{"compound": "CaCoF6", "space_group": "Fm-3m", "method": "r²SCAN+U", "enthalpy of formation [eV per atom]": -2.68}
{"compound": "Rb2MnCl4", "space_group": "I4/mmm", "method": "r²SCAN+U", "volume [Å³ per atom]": 29.7, "experiment": "volume = 29.40 Å³/atom (diffraction)"}
{"compound": "HfSnSeS2", "space_group": "Pnma", "method": "r2SCAN", "enthalpy of formation [eV per atom]": -1.25}
{"compound": "K2PdCl4", "space_group": "I4/mmm", "method": "r²SCAN+rVV10", "volume [Å³ per atom]": 28.1, "experiment": "K2PdCl4 (P4/mmm): volume = 28.77 Å³/atom (diffraction)"}